DFT results

r2SCAN run on Ti4Hg3SrO12 (R-3, No. 148) finished: E_f = -2.45 eV per atom
Boltzmann equation in r2SCAN run on ordered LaGa0.5Al0.5O3 (P2_1/c, No. 14), temperature: 300 finished: average κL (r2SCAN, 300 K) = 5 W m-1 K-1, lattice thermal conductivity along the least conductive direction at 300 K (BTE, r2SCAN) = 4.41 W m-1 K-1, anisotropy factor κ_lat(max)/κ_lat(min) at T = 300 K from the BTE with the r2SCAN meta-GGA = 1.30, mean ratio of phonon line width to phonon frequency at 300 K (DFT-BTE, r2SCAN) = 2.74 %, fractional contribution of intermode tunnelling to κph at T = 300 K from the phonon Boltzmann equation in r2SCAN = 15.99 %
HSE06 run on Au3Sc2YSb4 (I-42d, No. 122) finished: calculated band gap = 0.81 eV
r2SCAN+U run on Mo4BiLu7O24 (C2, No. 5) finished: E_f = -2.95 eV per atom
a fit to the RPA's screening (on r2SCAN's bands) run on ZrAl3ZnN5 (P2_1, No. 4) finished: screening parameter μ = 1.38 Å⁻¹
full matrix elements in PBEsol, on HSE06's bands run on chalcopyrite BeSiAs2, carriers: holes finished: μp (full-matrix-element calculation) = 650 cm²/Vs
r2SCAN run on ZnLa2RaTe5 (I4/mcm, No. 140) finished: calculated band gap = 0.66 eV
HSE06 run on Be2ZnTe3 (Cmc2_1, No. 36) finished: volume = 24.4 A^3/atom
HSE06 run on ThLa3O5N (P-3m1, No. 164) finished: E_f = -3.19 eV per atom
PBEsol, with the gap widened to HSE06's run on GeSi4S6 (F-43m, No. 216), carriers: both finished: high-frequency dielectric constant with the band gap corrected to the HSE06 value = 4.8, static permittivity εs (HSE06-corrected band gap) = 6.1
r2SCAN run on CdAsP (P4122) finished: shear modulus = 25 GPa, Young's modulus of elasticity = 64 GPa
r2SCAN run on Zr4C3 (C2/c, No. 15) finished: E_f = -0.94 eV per atom
r2SCAN+rVV10 run on Te3Se3 (R3), (3-1-21) surface finished: γ_surf = 0.29 J/m²
r2SCAN+rVV10 run on YLa3Sb4Te4 (Cm, No. 8) finished: Sb EFG Vzz = -46.02 10²¹ V/m², antimony quadrupole asymmetry parameter = 0.03, ¹²¹Sb NQR frequency ν2 (±3/2 ↔ ±5/2) = 181.2 MHz
Boltzmann equation in r2SCAN+U run on NiMgO2 (R-3m, No. 166), temperature: 300 (remark: without scattering by spins) finished: r2SCAN+U direction-averaged lattice thermal conductivity κL at 300 K = 25.1 W m-1 K-1, lattice thermal conductivity along the least conductive direction at 300 K (BTE, r2SCAN+U) = 21.80 W m-1 K-1, lattice thermal conductivity anisotropy κ_max/κ_min at 300 K (r2SCAN+U, BTE) = 1.23
r2SCAN with the gap of HSE06, with independent particles run on ordered Ba0.5Sr0.5Te (R-3m, No. 166) finished: k_film(248 nm) = 1.21, refractive index n of the film at 248 nm = 2.77
r2SCAN+rVV10 run on BiSnSbTe (R3m, No. 160) finished: volume = 32.6 A^3/atom
r2SCAN+rVV10 run on BiTlPt2Ra6 (P-6, No. 174) finished: mass density = 8.80 g cm⁻³, E_hull (compound itself excluded from the hull) = 5 meV/atom, cohesive energy (E_coh) = 3.40 eV per atom, D(EF) = 0.15 per eV per atom
r2SCAN run on Ta5As4Se (P-6m2) finished: shear modulus = 112 GPa, Young's modulus of elasticity = 278 GPa
HSE06 run on AlSe2O5F (P2/c, No. 13) finished: calculated band gap = 5.92 eV
r2SCAN with independent particles and HSE06's gap run on K3As4OBr2Cl4F7 (P1, No. 1), gap: HSE06, wavelength: 589, thickness: 500 finished: spread of the absorption onset energy E_onset between polarisations = 0.22 eV, α(589 nm) = 0.00 per μm, maximum theoretical power conversion efficiency (PCE) of a solar absorber layer 500 nm thick = 0.0 %, IPA optical dielectric constant = 2.69, νd = 23.8
phonons alone in r2SCAN, at 300 K run on Nb2AsSe (P-6m2, No. 187), spin-orbit: if heavy finished: resistivity due to phonon scattering at 300 K, calculated with the r2SCAN functional and any correction for spin-orbit interaction = 18.08 micro-ohm cm, r2SCAN electron mean free path at 300 K, including any spin-orbit correction = 7.2 nm
r2SCAN+rVV10 run on C40 TaSi2(22-43) finished: work function Φ = 4.53 eV; vs measured: TaSi2 (P6422): work function 4.75 eV
r2SCAN run on Ba8O7 (R-3m, No. 166) finished: plasma energy (minimum over polarisation directions) = 1.27 eV, ratio of the second-largest to the largest principal plasma energy = 1, solar-weighted absorptance of a planar surface = 81 %, plasmonic quality factor −ε1/ε2 at 1550 nm = 1.13, optical reflectivity at a wavelength of 1550 nm = 61 %, polarization contrast in reflectance at 1550 nm = 0 points